First-principles data

compound & space group & case & method & remark & volume [Å³/atom] & observed \\
\hline
tetragonal LaNaO$_{6}$Ru$_{2}$ & P4/mmm & - & SevenNet-l3i5 (machine-learned potential) & - & 12.4 & - \\
orthorhombic AlO$_{4}$Ta & Cmcm & - & GGA-PBEsol & - & 11.9 & AlO4Ta (C2/m): volume = 11.73 Å³/atom (diffraction) \\
hexagonal Mn$_{2}$MoN & P$\bar{6}$m2 & - & PET-OMat-S (machine-learned potential) & - & 10.5 & - \\
EuCo₄P₃ & P4/mmm, #123 & biaxial ε∥ = -2%, (001) plane & r²SCAN & - & 13.4 & - \\
cubic CoIrMgZr & F$\bar{4}$3m & - & MACE-MPA-0 (machine-learned potential) & - & 16.0 & - \\
rhombohedral As$_{5}$Ga$_{7}$Sb$_{2}$ & R3m & - & GGA-PBEsol & - & 24.3 & - \\
hexagonal MoN$_{4}$W & P$\bar{6}$m2 & - & GGA-PBEsol & - & 9.4 & - \\
monoclinic Al$_{2}$As$_{2}$Ga$_{2}$InP$_{3}$ & Cm & - & SevenNet-l3i5 (machine-learned potential) & - & 23.0 & - \\
monoclinic C$_{2}$N$_{4}$O$_{4}$Te$_{3}$ & C2/c & - & rVV10 & - & 17.3 & - \\
tetragonal CoGa$_{4}$La$_{2}$Ru$_{3}$ & P$\bar{4}$m2 & - & GGA-PBEsol & - & 17.9 & - \\
monoclinic Ag$_{2}$InNi$_{3}$ & C2 & pressure: 5 GPa & DFT-LDA & - & 13.3 & - \\
rhombohedral Al$_{7}$Mo$_{6}$ & R$\bar{3}$m & ε_[0001] = +2%, uniaxial & GGA-PBEsol & - & 14.8 & - \\
TlAuS2 & Cmcm & - & GGA-PBEsol & doubtful: it relaxed to a cell whose proportions differ from the given one's by over 8% & 27.2 & - \\
trigonal Ac$_{2}$H$_{2}$SeTe & P$\bar{3}$m1 & - & r²SCAN & - & 23.8 & - \\
orthorhombic CdSc$_{2}$Zn$_{5}$ & Amm2 & - & MACE-MPA-0 (machine-learned potential) & - & 17.4 & - \\
V4Pd & Fmmm & at 12 GPa & r²SCAN & - & 12.9 & - \\
rhombohedral GaInN$_{2}$ & R$\bar{3}$m & - & LAK & - & 11.3 & - \\
orthorhombic InSe$_{2}$Y & Cmme & - & GGA-PBEsol & - & 24.1 & - \\
trigonal C$_{8}$MoSi$_{7}$ & P3m1 & - & r²SCAN & - & 10.6 & - \\
Ti3RuZn2 & P4/mmm & +1% uniaxial strain along [001] & GGA-PBEsol & - & 14.7 & - \\
triclinic C$_{14}$H$_{12}$Br$_{4}$ & P$\bar{1}$ & pressure: 1 GPa & HSE06+D3 & - & 11.7 & C14H12Br4 (P-1) at ambient pressure: volume = 12.28 Å³/atom (100 K, diffraction) \\
Cu4FeAl5 & P4/mmm & - & MACE-MPA-0 (machine-learned potential) & - & 12.8 & - \\
orthorhombic GeS$_{2}$Sc$_{2}$Te$_{2}$ & Imm2 & ε_[010] = -0.75%, uniaxial & PET-MAD-S 1.6 (machine-learned potential) & - & 25.1 & - \\
NbAu & P4/mmm & +2% biaxial strain in the (001) plane & HSE & - & 17.6 & - \\
hexagonal AlO$_{4}$P & P6$_{2}$22 & - & WC & - & 14.6 & AlO4P (P3121): volume = 12.86 Å³/atom (diffraction) \\
monoclinic CGe$_{6}$PbSi$_{6}$ & Cm & biaxially strained by +1% in the (001) plane & GGA-PBEsol & - & 20.6 & - \\
Ir4CuZnGa2 & P4/mmm & - & GGA-PBEsol & - & 13.4 & - \\
monoclinic Al$_{2}$As$_{3}$B$_{4}$PSb$_{2}$ & Cm & ε_[010] = -3%, uniaxial & r²SCAN & - & 17.5 & - \\
rhombohedral Mn$_{3}$W$_{4}$ & R$\bar{3}$m & - & r2SCAN+rVV10 & doubtful & 14.5 & - \\
orthorhombic C$_{3}$H$_{20}$N$_{4}$O$_{10}$ & Fmm2 & - & HSE06+D3(BJ) & - & 8.0 & volume = 8.10 Å³/atom (diffraction) \\
Ba2BiVN4 & P4mm & - & GGA-PBEsol & - & 17.7 & - \\
LiIn5S4Se4 & P-42m & +1% uniaxial strain along [110] & PET-OMAD-S (machine-learned potential) & - & 26.1 & - \\